Bi2SbS3 [No. 164], at a pressure of 0.5 GPa by LDA => volume 22.8 Å³/atom
AlB7N8 [No. 8] by GFN1-xTB (tight binding) => volume 6.5 Å³/atom
WMoS3Se [P3m1] by GFN1-xTB (tight binding) => volume 17.7 Å³/atom
bcc indium by GGA-PBE => volume 27.8 Å³/atom [experiment: In (I4/mmm): volume = 26.02 Å³/atom (diffraction)]
TiVO4 [No. 119], uniaxial strain ∥ [001]: -1% by CHGNet 0.3.0 (machine-learned potential) => volume 11.6 Å³/atom
SnSc2Te4 [No. 119], at a pressure of 4 GPa by LDA => volume 27.3 Å³/atom
Al [Fm-3m] by rSCAN => volume 15.9 Å³/atom [experiment: volume = 16.60 Å³/atom (diffraction)]
NbW3S2Se6 [No. 8] by PBE+D3(BJ) => volume 19.5 Å³/atom
CdSc2SnO6 [No. 187], at a pressure of 3 GPa by r²SCAN+D3(BJ)-ATM => volume 12.8 Å³/atom
SrCaH4 [No. 36], at a pressure of 2 GPa by r²SCAN+D3(BJ) => volume 13.2 Å³/atom
FePtNi2 [No. 65] by GGA-PBEsol => volume 12.0 Å³/atom
Cu3PS4 (copper thiophosphate) [No. 31] by GGA-PBEsol => volume 16.8 Å³/atom [experiment: volume = 17.52 Å³/atom (diffraction)]